{"compound": "Zr2Si", "space_group": "P4/nmm", "experiment": "Zr2Si (I4/mcm): formation enthalpy -210 kJ/mol (298 K)", "method": "rMS-RPBEl", "remark": "doubtful: it includes the strain energy of another functional's geometry", "formation energy from the elements [eV/atom]": -0.7}
{"compound": "CrWN2", "space_group": "Cm", "method": "OFR2", "magnetic moment [μ_B/atom]": 0.0}
{"compound": "BaCu2O2", "space_group": "I41/amd", "experiment": "volume 16.48 Å³/atom (diffraction)", "method": "PBEsol", "atomic volume [Å³/atom]": 16}
{"compound": "Ag3P11", "space_group": "Cm", "system": "-2% biaxial strain in the (100) plane", "method": "PBEsol", "absorption edge at α = 10 μm⁻¹ [eV]": 1.580, "R(589 nm) [%]": 43.62, "RI at 589 nm": 4.511, "absorption index k at 589 nm": 1.279, "RI at 193 nm": 1.622, "absorption index k at 193 nm": 2.330}
{"compound": "GeCl3F3Si", "space_group": "C2/m", "method": "HSE06+D3", "cell parameter a [Å]": 13.22, "unit-cell parameter b [Å]": 9.614, "unit-cell parameter c [Å]": 6.331, "theoretical density [g cm⁻³]": 2.185, "average distance from each atom to its closest neighbor [Å]": 1.863, "conventional-cell β [degrees]": 93.90}
{"compound": "V2Pt2Se5Te3", "space_group": "P3m1", "method": "rev-vdW-DF2", "DOS within ~0.4 eV of EF [states/eV per atom]": 0.610, "spin polarization near the Fermi level [%]": 64.89, "maximum local spin moment [Bohr magnetons]": 1.577}
{"compound": "Ti3Ta2AlC2", "space_group": "P3m1", "system": "on the lattice of Zr3Ta2AlC2", "method": "PBEsol+DMFT", "largest long-lived d-shell local moment in the paramagnetic state [Bohr magnetons]": 0.474, "largest instantaneous d-shell magnetic moment [Bohr magnetons]": 1.734, "quasiparticle mass enhancement": 1.226}
{"compound": "InTe2", "space_group": "Pa-3", "method": "HSE06+D3(BJ)", "computed band-gap energy [eV]": 0.0}
{"compound": "SrHF", "space_group": "P4/nmm", "method": "PBEsol+D3", "formation energy from the elements [eV/atom]": -2.3}
{"compound": "Sr3Sb2P", "space_group": "P-62m", "system": "+2.4% shear strain between [1-100] and [11-20]", "method": "r²SCAN", "strain energy [meV/atom]": 1.211, "shear stress [GPa]": 0.468}
{"compound": "La4Pb2O", "space_group": "I4/mmm", "system": "-1.2% uniaxial strain along [100]", "method": "vdW-DF-cx", "DOS within ~0.2 eV of EF [states/eV per atom]": 1.193}
{"compound": "CoRu2Cu", "space_group": "P4/mmm", "method": "r²SCAN", "formation energy from the elements [eV/atom]": 0.3}